crystal; space group; method; volume [Å³/atom]; experiment
Mo7 O56 P16 Ti1; P-1; r2SCAN+U; 12.9; -
Al4 In1 Sb5; Imm2; HSEsol; 29.7; -
Cl2 O7 Sm2 Ta2; C2/m; r²SCAN; 14.4; -
SrGa2B2O7; Cmcm; HSE; 11.8; volume 11.67 Å³/atom (diffraction)
C1 Th2; R-3m; vdW-DF3-opt2; 24.0; -
Ru1 Si3 Th1; I4mm; r²SCAN; 17.7; -
SrAlH5; Pnma; r²SCAN; 12.5; SrAlH5 (Pbcm): volume 10.49 Å³/atom (diffraction)
B1 Sc3 Tl1; Pm-3m; LDA; 19.2; volume 18.47 Å³/atom (diffraction)
Cu4 Te4 Ti1; I-42m; r2SCAN+rVV10; 23.3; -
Mg7ZnAl8O8N8; P1; HSE; 11.1; -
Hg2 Sb3; P-31m; r2SCAN+rVV10; 33.7; -
As1 Ge1 Te3; P2_1/m; HSE06+D3; 26.5; -
Al1 Mn1 Si1; I4/mmm; r²SCAN; 13.4; -
Hg1 Te3 Zn2; Imm2; HSE06+D3; 29.3; -
Au1 Ba1 La1 S3; Cmcm; r²SCAN; 26.1; -
Ge2 Mn1 Se4; C2/m; r2SCAN+rVV10; 24.7; -
Bi1 Na1 Te2; R-3m; HSE06+D3; 30.2; -
N1 Ti1; -; LDA; 9.1; volume 9.49 Å³/atom (diffraction)
I2 Se2 V1; C2/m; r²SCAN; 31.5; -
Ce1 K1 Pd6 Se8; Pm-3; r²SCAN; 21.8; -
Ga15 N16 P1; Im-3m; r2SCANh; 9.3; -
Pd2 Ti1; I4/mmm; GGA-PBEsol; 14.9; -
Mg5 Pt10 Si16; F-43m; r²SCAN; 16.2; volume 16.01 Å³/atom (diffraction)
ScGa3N4; Cm; r2SCAN+rVV10; 12.1; -